Q: What does PBEsol give for a neutral S vacancy in a sheet of SnS2 (36-atom cell, Sn-rich)?
A: The formation energy is 1.1 eV.

Task: estimate the optB88-vdW result for Ge2S5Sn2Te [No. 4].
Answer: mean electron effective mass 0.94 electron masses

Q: What does rev-vdW-DF2 give for PdPtS4 [No. 10]?
A: The density of states within about 0.4 eV of the Fermi level is 0.253 states/eV per atom.

Q: What does PBE give for the (010) surface of C2GeSi5 [Cm] (7.1 Å film) (remark: doubtful)?
A: The density of states within about 0.2 eV of the Fermi level is 0.176 states/eV per atom.

Q: What does PBE give for Mo(Ti) in C4Hf3Ti [No. 47] (1 in 4)?
A: The density of states within about 0.4 eV of the Fermi level is 0.211 states/eV per atom.

Task: estimate the PET-OMAD-S (machine-learned potential) result for the (100) Al4AuCu surface [No. 97] (12.3 Å film).
Answer: surface energy 1.2 J/m²

Q: What does r²SCAN give for a neutral As vacancy (6-fold site) in a sheet of As2Se3 (30-atom cell)?
A: The computed widest gap near the Fermi level is 1.040 eV and the computed gap between filled and empty levels is 0.000 eV.

Task: estimate the PET-OMat-S (machine-learned potential) result for FeS4Ti2 [No. 12].
Answer: volume 15 Å³ per atom

Task: estimate the HSE06 result for a sheet of W2MoTe3Se3 (remark: doubtful).
Answer: electron affinity 3.6 eV

Task: estimate the HSE06 result for the (110) B1 CaTe surface (15.6 Å film).
Answer: electron affinity 2.6 eV
Experiment gives CaTe (Fm-3m) an electron affinity of 3.53 eV (temperature dependence of conductivity and thermionic emission).

Q: What does PBEsol give for the (101) LaP2Ru2 surface [No. 139] (11.3 Å film)?
A: The density of states within about 0.2 eV of the Fermi level is 0.704 states/eV per atom.

Q: What does r²SCAN give for As4Be2GeSi [No. 82]?
A: The bulk modulus is 81 GPa.

Q: What does r²SCAN give for neutral V(Pt) (next to 2 Li, 8 Pt and 2 Zn) in LiPt6Zn [No. 123] (32-atom cell, from the pure elements) (remark: doubtful: it includes the strain energy of another functional's geometry)?
A: The formation energy is 1.5 eV.

Task: estimate the PBEsol result for the (100) MnP-type NiSi surface (12.7 Å film).
Answer: mean distance to the nearest neighbour 2.262 Å, distance between the film's outermost nuclei 11.72 Å and shortest distance between two atoms 2.221 Å

Q: What does r²SCAN give for the (010) surface of RuNiGe2 [Pmc21] (12.3 Å film)?
A: The computed band gap is 0.0 eV.

Task: estimate the PBE result for As(S) (next to 3 Be and 1 Zn) in BeS2Zn [No. 156] (under -3% of biaxial strain in the (0001) plane, 1 in 18).
Answer: lattice constant a 3.531 Å, lattice constant c 6.158 Å, mean distance from the doped site to its 4 nearest neighbours 2.256 Å and change in volume per atom 0.687 %

Q: What does HSE06@PBE give for CaMgRb2F6 [Fm-3m]?
A: The computed band gap is 8.9 eV.

Task: estimate the PET-OMat-S (machine-learned potential) result for GdYN2 [P4/mmm].
Answer: bulk modulus 149 GPa

Task: estimate the PBEsol result for Al substituting for Cu in CuCr2Se4 [I41/amd] (1 in 4).
Answer: substitution energy -1.0 eV

Task: estimate the HSEsol result for the (11-20) As2B3Sb surface [No. 156] (7.0 Å film).
Answer: computed smallest direct gap 1.414 eV

Q: What does PBE give for neutral V(Ti) in MoN2Ti [No. 187] (36-atom cell)?
A: The mean outward shift of the defect site's first shell of neighbours is 0.084 Å and the largest shift of a host atom is 0.086 Å.

Task: estimate the PBEsol result for O4RuW [No. 113].
Answer: volume 11 Å³ per atom

Task: estimate the PBEsol result for neutral V(Se) in BaCu2Se2 [No. 139] (25-atom cell).
Answer: mean outward shift of the defect site's first shell of neighbours -0.313 Å and largest shift of a host atom 0.316 Å

Task: estimate the PBEsol result for neutral V(Pb) in F2Pb [No. 166] (under -3% of biaxial strain in the (111) plane, 24-atom cell).
Answer: mean outward shift of the defect site's first shell of neighbours 0.389 Å and largest shift of a host atom 0.408 Å

Task: estimate the PBEsol result for the (010) CdHg2Te3 surface [No. 44] (13.8 Å film).
Answer: ionization potential 5.0 eV

Q: What does PBEsol give for Al3Pt2 [No. 164]?
A: The lattice constant a is 4.202 Å and the lattice constant c is 5.187 Å.
Experimentally, Al3Pt2 (P-3m1) has a = 4.207, c = 5.173 Å (Ni2Al3 type, powder XRD with LaB6 standard).

Task: estimate the HSE06 result for BaSnPCl [R3m].
Answer: computed band gap 1.6 eV

Q: What does PBE give for the (110) PdPtSi surface [No. 216] (6.1 Å film)?
A: The mean distance to the nearest neighbour is 2.429 Å, the distance between the film's outermost nuclei is 3.990 Å and the shortest distance between two atoms is 2.410 Å.

Q: What does PBEsol give for the (001) Al2Cu surface [No. 71] (12.4 Å film)?
A: The mean distance to the nearest neighbour is 2.653 Å, the distance between the film's outermost nuclei is 10.81 Å and the shortest distance between two atoms is 2.629 Å.

Task: estimate the SevenNet-0 (machine-learned potential) result for Hg2Se4Ti [No. 5].
Answer: volume 29 Å³ per atom

Task: estimate the PBE result for a neutral Ti vacancy in BaCaTi2O6 [Amm2] (30-atom cell, from the pure elements).
Answer: formation energy 11.5 eV

Task: estimate the optB88-vdW result for a neutral Nb vacancy in NbWS2Te2 [P-6m2] (24-atom cell, from the pure elements) (remark: doubtful: it includes the strain energy of another functional's geometry).
Answer: formation energy 1.3 eV